Within DFT-HSE06, orthorhombic Gd3GaS6 in No. 36 is found to have a calculated smallest direct band-gap energy E_g,dir of 3.08 eV and a calculated SOC-corrected band gap of 3.02 eV.
CaGaN in P4/nmm was studied in G0W0 from r2SCAN, where its Fermi-level band narrowing in r2SCAN-based single-shot GW equals -5 %, its G0W0 occupied bandwidth (r2SCAN starting point) equals 4.05 eV and its Z(E_F) from r2SCAN-based G0W0 equals 0.691.
Within derived from AMSET without the carriers' screening of phonons (r2SCAN's bands fitted to HSE06's, with spin-orbit coupling), and from the phonons' Boltzmann equation (r2SCAN), orthorhombic Na2GeO3 in No. 36 is found to have a figure of merit zT at 900 K and optimal electron doping, with κ_l scaled from its 300 K value of 0.095.
A (010)-oriented surface of orthorhombic Si2Te in No. 63 was studied in DFT-r2SCAN, where its electron work function equals 4.1 eV.
Within DFT-HSE06, rhombohedral InGeSe3 in No. 148 is found to have a volume per atom of 28 Å³ per atom.
Within DFT-r2SCAN, the (001) surface of Zr3Si in P42/n is found to have an electron work function of 3.8 eV.
Within an optimally tuned hybrid with spin-orbit coupling, monoclinic K2AsS3 in No. 12 is found to have a calculated energy band gap of 4.1 eV.
Within DFT-r2SCAN, trigonal HgAs2O6 in No. 162 is found to have a high-frequency dielectric constant ε_∞ (r2SCAN) of 4.37.
tetragonal Li5Ba3Cu2 in No. 127 was studied in DFT-r2SCAN, where its B_0 equals 14 GPa.
Within DFT-r2SCAN, tetragonal Ti2CuIn in No. 139 is found to have a theoretical density of 6.84 g/cc, an energy above the lowest-energy combination of other phases of 37 meV atom⁻¹, an E_coh per atom of 4.10 eV per atom and a total DOS at the Fermi energy of 0.40 per eV per atom.
A (10-11)-oriented surface of rhombohedral Ni3RhGa4 in No. 146 (non-spin-polarized) was studied in DFT-PBEsol, where its surface energy per unit area equals 1.5 J m-2.
Within Slack's formula on r2SCAN+rVV10's elastic constants, Zn2SeS in P3m1 is found to have a lattice thermal conductivity at room temperature from the Slack model of 5.84 W/m-K.
Experiment gives Ba3V2O8 (R-3m) a band gap of 3.8 eV (powder, diffuse reflectance) and a density of 5.2 g/cm³ (Sr3(PO4)2 type, single crystal, X-ray density, X-ray diffraction). Within DFT-HSE06, rhombohedral Ba3V2O8 in No. 166 is found to have a calculated smallest direct band-gap energy E_g,dir of 5.64 eV, a theoretical density of 5.15 g/cc and an energy above the lowest-energy combination of other phases of -124 meV atom⁻¹.
Cs2MnTe2 in Ibam was studied in DFT-HSE06, where its calculated energy band gap equals 3.0 eV.
monoclinic Sc2Co3Si5 in No. 15 (double counting: fixed, kelvin: 600, wavelength: 555) was studied in r2SCAN+DMFT at 600 K with a fixed double counting, paramagnetic, from the conductivity under 0.5 eV, where its ħω_p (DMFT, σ(ω) integrated from 0 to 0.5 eV) equals 3.30 eV.
tetragonal Ga2SiTe in No. 122 (temperature: 300, mass of: Te, mass: 32.1) was studied in Boltzmann equation in r2SCAN, with Te's mass set to 32.1, where its directionally averaged κ_L at room temperature from the r2SCAN phonon BTE with one element's mass altered equals 16.77 W/m-K, its largest principal value of the r2SCAN BTE lattice thermal conductivity tensor at room temperature with the mass of one element artificially altered equals 16.84 W/m-K, its r2SCAN BTE phonon thermal conductivity κ_ph in the direction of poorest heat conduction at room temperature, with one element assigned a different mass equals 16.64 W/m-K, its κ_L,max/κ_L,min at room temperature (r²SCAN, BTE, mass of one element modified) equals 1.01, its orientationally averaged lattice thermal conductivity κ_l at room temperature with monoisotopic elements and mass substitution on one species (Peierls–Boltzmann equation, r2SCAN) equals 17.15 W/m-K and its mean relative phonon linewidth at room temperature (BTE, r2SCAN, one element's mass changed) equals 1.08 %.
rhombohedral PbZrO3 in No. 148 was studied in r2SCAN's bands fitted to HSE06's (with spin-orbit coupling), where its E_CBM − E_VBM of the bands used (HSE06+SOC) equals 3.61 eV.
Within DFT-r2SCAN, tetragonal CsNb4O6 in No. 123 is found to have a calculated energy band gap of 0.0 eV.
orthorhombic Rb3AgSi4 in No. 59 was studied in DFT-r2SCAN, where its magnetic moment equals 0.0 Bohr magnetons per atom.
orthorhombic ZnAlSbTe in No. 31 (temperature: 300) was studied in r2SCAN+rVV10, where its κ_L along c at room temperature (r2SCAN-BTE) equals 14.73 W/m-K.
Within DFT-PBEsol, orthorhombic Sc4C2As in No. 63 is found to have a B_0 of 122 GPa.
Within DFT-r2SCAN, tetragonal LaCuOS in No. 129 is found to have a magnetic moment of 0.0 Bohr magnetons per atom.
Within DFT-r2SCAN, monoclinic Sr4BiO7 in No. 4 (remark: the magnetic order is undecided) is found to have a magnetic moment of 0.1 Bohr magnetons per atom.
WSeS in P-3m1 was studied in strained cells' stresses (r2SCAN+rVV10), where its P-wave modulus M as provided to AMSET equals 110 GPa.
Within PBEsol, harmonic, ZnTeO4 in P2/c (element: Te) is found to have a PBEsol rms displacement of Te along one axis at 298 K of 0.059 angstrom.
Within DFT-r2SCAN, orthorhombic GdAu in No. 63 is found to have a magnetic moment of 0.0 Bohr magnetons per atom.
orthorhombic NaAg6Al6 in No. 71 was studied in DFT-r2SCAN, where its B_0 equals 84 GPa.
Within DFT-r2SCAN, a (10-1)-oriented surface of monoclinic Na3HfNbSi3O12 in No. 9 is found to have a surface energy per unit area of 1.1 J m-2.
A (111)-oriented surface of orthorhombic TaW in No. 65 was studied in r2SCAN+rVV10, where its electron work function equals 4.9 eV.
Within DFT-r2SCAN, monoclinic KPdP in No. 14 is found to have a theoretical density of 4.01 g/cc, an energy above the lowest-energy combination of other phases of -1 meV atom⁻¹, an E_coh per atom of 3.36 eV per atom and a total DOS at the Fermi energy of 0.242 per eV per atom.
Within r2SCAN+U, double perovskite Y2NiMnO6 is found to have a ΔH_f of -2.9 eV per atom.
A (110)-oriented surface of orthorhombic ZnSiN2 in No. 33 was studied in DFT-r2SCAN (remark: may be polar), where its surface energy per unit area equals 2.3 J m-2.